Simulation summary

In2GaPAs2 (I-4m2) by PBE+D3(BJ) -> E_form -0.21 eV/atom
HfTi5C3N3 (Pm) by PW91 (remark: doubtful: it includes the strain energy of another functional's geometry) -> E_form -1.37 eV/atom
RuNi7Si4 (P-3m1) by PBE -> E_form -0.50 eV/atom
CoAl (R-3m) by PBEsol -> E_form -0.25 eV/atom [experimental value: CoAl (ξ): formation enthalpy -110 kJ/mol]
SrNiOTe (Cmcm) by r2SCAN (remark: doubtful: it includes the strain energy of another functional's geometry) -> E_form -1.28 eV/atom
NiIr (R-3m) by SevenNet-l3i5 (machine-learned potential) -> E_form 0.02 eV/atom
Na6CSe (P-6m2) by PBE (remark: doubtful: it includes the strain energy of another functional's geometry) -> E_form 0.12 eV/atom
B2 TiRu by PBEsol -> E_form -0.76 eV/atom [experimental value: formation enthalpy -154 kJ/mol, or -0.798 eV per atom (by calorimetry)]
TiO2 (Fd-3m) by SevenNet-0 (machine-learned potential) -> E_form -3.04 eV/atom [experimental value: TiO2 (orthorhombic): formation enthalpy -912 kJ/mol (293 K)]
Sc2GaAl3N6 (C2/m) by PET-OMat-S (machine-learned potential) -> E_form -1.16 eV/atom
CTiO4 (Cmmm) by SCAN -> E_form -1.14 eV/atom
ZnO (F-43m) by RPBE -> E_form -1.33 eV/atom [experimental value: ZnO (P63mc): formation enthalpy -85 kcal/mol (298 K)]
ScNbO4 (P-4m2) by PBE -> E_form -2.94 eV/atom
GeC (Imm2) by LDA (remark: doubtful: it includes the strain energy of another functional's geometry) -> E_form 0.80 eV/atom
Hf3SiO8 (P2/m) by SevenNet-l3i5 (machine-learned potential) -> E_form -3.21 eV/atom
SnSSe (C2/m) by rev-vdW-DF2 -> E_form -0.38 eV/atom